Calculated properties

HfSSe (#156), biaxial ε∥ = -2.4%, (0001) plane / PBE0-1/3 / calculated min. direct gap 2.863 eV
InGaTe3 (indium gallium telluride) (#36) / r2SCAN+D3(BJ) / calculated min. direct gap 0.923 eV
InGa2Sb3 (indium gallium antimonide) (#119), at p = 2 GPa / SCAN+rVV10 (remark: doubtful: the gap is so narrow that the bands may be crossed or inverted) / calculated min. direct gap 0.023 eV
Al2B4As3Sb3 (#156) / CAM-B3LYP+SOC / calculated min. direct gap 3.679 eV
Mg5ZnS2Te4 (#156) / M11 / calculated min. direct gap 6.904 eV
Mg2SeTe (#156), biaxial ε∥ = -0.5%, (0001) plane / QSGW / calculated min. direct gap 3.714 eV
MgGeN2 (#166) / r2SCANh / calculated min. direct gap 4.232 eV; vs measured: MgGeN2 (Pna21): band gap = 4.28 eV (film, optical transmittance)
ZnS (zinc sulfide) (#156), (10-10) plane strained biaxially by -1.5%, remaining dimensions unchanged / DD-r2SCANH / calculated min. direct gap 4.042 eV; vs measured: ZnS (sphalerite, F-43m): band gap = 3.8 eV (p-type)
KYSSe (#160) / evGW0@PBEsol / calculated min. direct gap 4.418 eV
In2Ga2STe3 (#156) / HSE06+D3(BJ) / calculated min. direct gap 0.938 eV
RbAgSi2 (P4/mmm) / HSE06 / calculated min. direct gap 1.315 eV
Li3NbS3Te (#160), biaxial ε∥ = +1%, (0001) plane / DSH / calculated min. direct gap 4.635 eV
PNSe (#24) / r²SCAN / calculated min. direct gap 2.332 eV
AlN (F-43m), -0.5% uniaxial strain along [111] / HSE06 / calculated min. direct gap 5.570 eV; vs measured: AlN (F-43m): smallest direct gap = 5.93 eV (film, spectroscopic ellipsometry)
Ba2H3Br (P-3m1), +1.5% shear strain between [11-20] and [1-100] / GW (G0W0@PBE) / calculated min. direct gap 3.841 eV
Sr3Sc2O6 (strontium scandium oxide) (#139) / M06-SX / calculated min. direct gap 4.072 eV
Li2AlIrO4 (lithium aluminum iridium oxide) (#10), biaxial ε∥ = +1%, (100) plane / DSH / calculated min. direct gap 5.179 eV
CdSe (P42/mnm) / PBEsol+D3 / calculated min. direct gap 0.574 eV; vs measured: CdSe (hexagonal, P63mc): band gap = 1.7 eV
MgAlNS (#123) / r2SCANh / calculated min. direct gap 1.324 eV
InAl2P3 (indium aluminum phosphide) (#119), uniaxial strain ∥ [001]: +3%, transverse dimensions constant / HSE06 / calculated min. direct gap 2.588 eV
chalcopyrite MgSiP2 (#122), applied [100]–[001] shear of +2.25% / HSE06 / calculated min. direct gap 1.967 eV; vs measured: unstrained MgSiP2 (chalcopyrite, I-42d): band gap = 2.34 eV (UV-vis-NIR transmittance)
SiBr3 (#148), at p = 3 GPa / evGW@r2SCAN (remark: doubtful: the step to a band edge, which was taken from another method's bands, may not hold here) / calculated min. direct gap 6.933 eV
ScInAl2N4 (scandium indium aluminum nitride) (#166), at p = 10 GPa / HSE06 / calculated min. direct gap 3.634 eV
InAl3N2As2 (#156) / TASK / calculated min. direct gap 0.199 eV
AgCuAl2O4 (silver copper aluminum oxide) (#187), biaxial ε∥ = +1%, (0001) plane / r2SCAN0 / calculated min. direct gap 4.395 eV
Ba3Hf2SnO9 (P-3m1), on the lattice of Ba3Ti2SnO9 / HSE06 / calculated min. direct gap 6.461 eV
YSc2Al3N6 (yttrium scandium aluminum nitride) (#164) / RS-DDH / calculated min. direct gap 1.950 eV
CsAgPdO2 (cesium silver palladium oxide) (#12), lattice fixed to that of CsKPdO2 / HISS / calculated min. direct gap 1.217 eV
Cu2SiS3 (#36), uniaxially strained by -2% along [100] / B3LYP / calculated min. direct gap 2.937 eV / strain energy 2.268 meV per atom / longitudinal stress in uniaxial tension (+) or compression (−) -1.946 GPa; vs measured: unstrained Cu2SiS3 (Cc): band gap = 2.56 eV (powder)
Rb2YScS4 (rubidium yttrium scandium sulfide) (#164) / LDA / calculated min. direct gap 2.376 eV
Zr3N2O3 (#63) / B3PW91 / calculated min. direct gap 4.541 eV
HfTi2GeO8 (#35) / r²SCAN / calculated min. direct gap 2.094 eV